Formula  Symmetry  System  experiment  Functional  Result
cubic Al11Cu5Li16  I-43m, no. 217  -  -  r2SCAN  volume per atom 14 A^3/atom
triclinic Sc4PdCaNa8O12  P-1, no. 2  -  -  r2SCAN+rVV10  volume per atom 12 A^3/atom
tetragonal Al2CdMgAc  I-4m2, no. 119  -  -  r2SCAN  bulk modulus B0 58 GPa
cubic Cr4CoBeO8  F-43m, no. 216  -  -  r2SCAN+U  magnetic moment per atom 0.0 μ_B/atom
orthorhombic BiCs2Sb  P212121, no. 19  -  -  r2SCAN+rVV10  magnetic moment per atom 0.0 μ_B/atom
MoO3  P21  wavelength: 355, thickness: 2000, diameter: 50, bias: 3, gap: HSE06, bands: semilocal  -  HSE06, with r2SCAN's spin-orbit correction  calculated photodiode Eg 2.80 eV
8H-SiC  P63mc, no. 186  -  SiC (α): electronic permittivity = 6.7 (from n squared)  r2SCAN  clamped-ion dielectric permittivity ε(∞) 6.59; min ω_opt(Γ) 115 cm⁻¹; highest zone-centre vibrational frequency including the LO shift 978 cm⁻¹; mean infrared-active phonon frequency 797 cm⁻¹
trigonal Ta3CaON5  P31, no. 144  -  -  HSE06  magnetic moment per atom 0.0 μ_B/atom
rhombohedral Cd3MgGe2Te3Se3  R3m, no. 160  -  -  r2SCAN+rVV10  bulk modulus B0 46 GPa
orthorhombic HgBaGeSe4  Ama2, no. 40  -  band gap = 2.49 eV (powder)  r2SCAN+rVV10  calculated VBM–CBM gap 1.6 eV
NaAgAl3Si  P4/nmm  (001) surface  -  r2SCAN  work function Φ 2.2 eV
rhombohedral Ir7OsY2Ca2  R3m, no. 160  -  -  r2SCAN  volume per atom 18 A^3/atom